Calculated properties

Ga₂NiZn (P3̄m1, #164) by AM05 → average volume per atom 15.4 Å^3/atom
ordered CdSe₀.₂Te₀.₈ (I4/mmm, #139) by LDA → average volume per atom 25.7 Å^3/atom
HfO₈TiZr₂ (Cmm2, #35), +2.4% biaxial strain parallel to (001) by GGA-PBEsol → average volume per atom 12.4 Å^3/atom
AlO₆TiY₂ (P4/mmm, #123) by GGA-PBE → average volume per atom 11.0 Å^3/atom
OSTi (Cmmm, #65) by PET-OMAD-S (machine-learned potential) → average volume per atom 14.0 Å^3/atom
CuInNCl (R3m) by optB88-vdW → average volume per atom 16.2 Å^3/atom
ordered ZnS₀.₄Se₀.₆ (I4̄m2, #119), +0.5% biaxial strain parallel to (100) by GGA-PBE → average volume per atom 22.3 Å^3/atom
BiIn₅ (R3̄m, #166) by PET-OMat-S (machine-learned potential) (remark: doubtful: it relaxed to a cell whose proportions differ from the given one's by over 8%) → average volume per atom 32.6 Å^3/atom
MgCd2Se3 (Immm) by PET-OMAD-S (machine-learned potential) → average volume per atom 21.7 Å^3/atom
Ga₄S₃Se₅Tl₄ (P3m1, #156), +2% biaxial strain parallel to (0001) by PET-MAD-S 1.6+D3(BJ) (machine-learned potential) → average volume per atom 27.1 Å^3/atom
rhombohedral antimony by r²SCAN → average volume per atom 31.5 Å^3/atom; vs experiment: volume = 29.96 Å³/atom (4 K, diffraction)
Al₂LaO₆Sc (Imm2, #44) by GGA-PBE → average volume per atom 10.5 Å^3/atom